Within rev-vdW-DF2, ordered WS<sub>0.5</sub>Se<sub>1.5</sub> (P-6m2) is found to have an energy relative to the P3m1 order of 1.015 meV/atom. AlAsO<sub>4</sub> (P3<sub>1</sub>21) was studied in HSE06@PBE, where its calculated band gap equals 5.68 eV. Within DFT-PBE, CsKNiF<sub>6</sub> (F-43m) (remark: doubtful) is found to have a hole mass (harmonic mean over directions) of 7.364 m_e. monoclinic NiP<sub>2</sub> (under biaxial strain of +0.8% in the (100) plane) was studied in MACE-MPA-0+D3(BJ) (machine-learned potential), where its energy relative to the unstrained cell equals 2.418 meV/atom and its mean in-plane stress, positive in tension equals 3.374 GPa. Within DFT-PBEsol, SnBiSbTe<sub>4</sub> (I-4m2) is found to have an energy of formation of -0.08 eV/atom. Within DFT-PBE, LaCu<sub>2</sub>Si<sub>2</sub> (I4/mmm) is found to have a lowest optical phonon at the zone centre (negative if imaginary) of 94.03 cm⁻¹. Within DFT-PBEsol, ordered Ba<sub>0.5</sub>Sr<sub>0.5</sub>TiO<sub>3</sub> (R3m) (under biaxial strain of +2% in the (0001) plane) (remark: doubtful) is found to have a static permittivity of 98.8. In experiments on unstrained Ba0.5Sr0.5TiO3 (alloy, Pm-3m), the static permittivity is 1994 (ceramic, 298 K, at 100 MHz). Within MACE-MPA-0+D3(BJ) (machine-learned potential), SnSi3O8 (C2/m) is found to have a volume of 9.0 Å³/atom. AlN (under biaxial strain of +0.75% in the (0001) plane) was studied in SevenNet-l3i5 (machine-learned potential), where its volume equals 10.7 Å³/atom. As measured, unstrained AlN (P63mc) has a volume of 10.43 Å³/atom (diffraction). Within vdW-DF-cx, GeSnS3Se (P3m1) (remark: doubtful: the gap is so narrow that the bands may be crossed or inverted) is found to have a calculated smallest direct gap of 0.496 eV. Within PBE+D3(BJ), Hf<sub>3</sub>S<sub>4</sub>Se<sub>2</sub> (P3m1) is found to have a mean electron mass of 0.53 m_e. 21R-SiC (uniaxial strain ∥ [1-100]: -0.75%) was studied in GFN1-xTB (tight binding), where its hole mass (harmonic mean over directions) equals 0.934 m_e. In the lab, unstrained SiC (6H, P63mc) shows a hole mass of 1 m_e (single overall value). A sheet of WS2 was studied in DFT-PBEsol, where its ionization energy equals 5.71 eV. PdNiSi (P3m1) was studied in optB88-vdW (remark: doubtful: it relaxed to a cell whose proportions differ from the given one's by over 8%), where its density of states within about 0.2 eV of the Fermi level equals 0.418 states/eV per atom. Within PBE+D3(BJ), BiTeCl (P6<sub>3</sub>mc) (under biaxial strain of +1.5% in the (0001) plane) is found to have a lattice constant a of 4.307 Å, a lattice constant c of 12.23 Å, a density of 6.286 g/cm³, a mean distance to the nearest neighbour of 2.999 Å, a shortest distance from Cl to its first shell of neighbours of 2.983 Å and a longest distance from Cl to its first shell of neighbours of 2.983 Å. Measurements on unstrained BiTeCl (P63mc) find a = 4.241 Å. TaMo3S5Se3 (P3m1) (+3% biaxial strain in the (0001) plane, other dimensions held) was studied in r²SCAN+D3(BJ), where its mean distance to the nearest neighbour equals 2.486 Å, its shortest distance from S to its first shell of neighbours equals 2.439 Å and its longest distance from S to its first shell of neighbours equals 2.481 Å. Within GFN1-xTB (tight binding), zinc-blende GaAs (F-43m) (-1.5% biaxial strain in the (001) plane) is found to have a volume of 23.7 Å³/atom. Measurements on unstrained GaAs (F-43m) find a volume of 22.59 Å³/atom (diffraction). Within DFT (LDA), ordered PbS<sub>0.25</sub>Se<sub>0.25</sub>Te<sub>0.5</sub> (Pm) is found to have a mean electron mass of 0.14 m_e. Within DFT-PBEsol, TiSiC<sub>2</sub> (P3m1) (under biaxial strain of +0.75% in the (0001) plane) is found to have a lattice constant a of 3.265 Å, a lattice constant c of 5.002 Å, a density of 3.595 g/cm³, a mean distance to the nearest neighbour of 1.916 Å, a shortest distance from Si to its first shell of neighbours of 1.880 Å and a longest distance from Si to its first shell of neighbours of 1.942 Å. TiMoN2 (P-3m1) (P-3m1 order with 62% unlike pairs) was studied in MACE-MPA-0 (machine-learned potential), where its bulk modulus equals 341 GPa. Within DFT-PBE, SnSiO4 (F-43m) is found to have a shear modulus (Hill average) of 16.77 GPa, a Young's modulus (Hill average) of 47.58 GPa, an elastic constant C11 of 108.1 GPa, an elastic constant C12 of 91.44 GPa and an elastic constant C44 of 26.68 GPa. Within DFT-PBEsol, K<sub>4</sub>CuAgP<sub>2</sub> (C2/m) (+1.5% biaxial (100) strain at constant perpendicular cell length) is found to have a mean electron mass of 0.40 m_e. Hf<sub>3</sub>C<sub>2</sub>N (C2/m) (under biaxial strain of +1.5% in the (010) plane) was studied in DFT-r2SCAN, where its longest distance from Hf to its first shell of neighbours equals 2.345 Å and its strain normal to the (010) plane equals -0.662 %. LaScAl<sub>2</sub>O<sub>6</sub> (R32) was studied in WC, where its mean electron mass equals 2.09 m_e.